Computed values

FeSi-type ruthenium monosilicide (P213), -1.5% uniaxial strain along [001]
functional: HSE06 hybrid DFT
theoretical bandgap: 0.67 eV
expt.: unstrained RuSi (P213): band gap = 0.26 eV (electrical transport)

Mo5Al (Cmmm)
functional: HSE06 hybrid DFT
lowest ω_opt(Γ) (< 0 if imaginary): 126.1 cm-1

Hf4FeNi (P4/mmm)
functional: HSE06 hybrid DFT
formation energy: -0.01 eV/atom

CdPt2In (Pmm2)
functional: HSE06 hybrid DFT
remark: without LO-TO splitting
top zone-centre optical mode: 173 cm-1

Mo2Ge (P-3m1)
functional: SevenNet-l3i5 (machine-learned potential)
formation energy: -0.08 eV/atom

Cs2K2ZnBi2 (R-3m)
functional: DFT-LDA
electron effective mass: 0.19 m_0

VNi (P4/mmm)
functional: HSE06 hybrid DFT
formation energy: -0.11 eV/atom

Zn2PdPt3Si4 (C2)
functional: r2SCAN meta-GGA
theoretical bandgap: 0.00 eV

ordered In0.4Al0.6N (I-4m2)
functional: r2SCAN+D4
formation energy: -0.98 eV/atom

ordered TaW0.5Mo1.5 (Amm2)
functional: HSE06 hybrid DFT
theoretical bandgap: 0.00 eV

In4As2PSb (I-4), -1% biaxial strain in the (001) plane
functional: HSE06 hybrid DFT
theoretical smallest valence-to-conduction band gap at the same k-point: 0.485 eV
strain energy: 1.550 meV atom⁻¹
average in-plane stress (σxx + σyy)/2 (tensile > 0): -0.818 GPa

LaRh2Zn3 (P6/mmm)
functional: HSE06 hybrid DFT
atomic volume: 17.7 A^3/atom

cupric oxide (P42/mmc), +4.5% biaxial strain in the (100) plane, other dimensions held
functional: PET-MAD-S 1.6 (machine-learned potential)
remark: without LO-TO splitting
top zone-centre optical mode: 450 cm-1
expt.: unstrained CuO (monoclinic tenorite, C2/c): highest zone-centre phonon = 633.5 cm⁻¹ (powder, in situ Raman)

Rb5AgSOTe (P4mm)
functional: GGA-PBEsol
remark: without LO-TO splitting
top zone-centre optical mode: 549 cm-1

ScZr3N4 (Pm-3m)
functional: GGA-PBEsol
atomic volume: 11.6 A^3/atom

CaGeN (P4/nmm)
functional: HISS
remark: without LO-TO splitting
top zone-centre optical mode: 795 cm-1

Ti3ZnAl3Si2 (P-62m), on the lattice of Sc3ZnAl3Si2
functional: PBEsol+DMFT
highest long-lived on-site d-electron moment in the paramagnetic (PM) phase: 0.313 μB
largest unscreened (instantaneous) d-shell local moment: 1.699 μB
quasiparticle mass enhancement: 1.284

HfNbCAl (P63mc)
functional: r2SCAN meta-GGA
atomic volume: 15.4 A^3/atom

gallium vanadate (I-4)
functional: HSE06+BSE
exciton binding energy (lowest direct state): 2.674 eV
energy of the first bright exciton: 3.178 eV
index of refraction at 589 nm (excitons included): 1.782

InGa4P5 (R3m)
functional: r2SCAN meta-GGA
theoretical bandgap: 1.52 eV

Ta3W6NbMo2 (Immm)
functional: WC
theoretical bandgap: 0.00 eV

OsGa (Pm-3m)
functional: GGA-PBEsol
remark: without LO-TO splitting
top zone-centre optical mode: 208 cm-1

magnesium sesquicarbide (Pnnm), -2.4% biaxial strain in the (001) plane
functional: PET-OMat-S (machine-learned potential)
atomic volume: 12.6 A^3/atom

CuGe4S2Se3 (R3m)
functional: r2SCAN meta-GGA
remark: doubtful: it relaxed to a cell whose proportions differ from the given one's by over 8%
lowest ω_opt(Γ) (< 0 if imaginary): 21.84 cm-1

Zn4SSeTe2 (Cm), +3% uniaxial strain along [010]
functional: GGA-PBEsol
atomic volume: 24.5 A^3/atom

CsH2As (C2)
functional: r2SCAN+D4
directionally averaged hole effective mass (harmonic mean): 0.607 m_0

gallium arsenide (P63/mmc)
functional: PET-OMAD-S (machine-learned potential)
compression modulus: 76 GPa
expt.: GaAs (F-43m): bulk modulus = 75.4 GPa (298 K, adiabatic)

CsKH2S2 (Pm)
functional: GGA-PBEsol
average ε∞: 2.974
direction-averaged n(0): 1.724

MgScCo2Ni2 (Imm2)
functional: r2SCAN meta-GGA
atomic volume: 13.4 A^3/atom

TiTa2Mo (Fm-3m), on the lattice of TiV2Mo
functional: WC
theoretical bandgap: 0.00 eV

VTiCN (R3m), at 5 GPa
functional: HISS
remark: without LO-TO splitting
top zone-centre optical mode: 773 cm-1

BeAu2SiTe4 (I-4)
functional: r2SCAN meta-GGA
remark: without LO-TO splitting
top zone-centre optical mode: 423 cm-1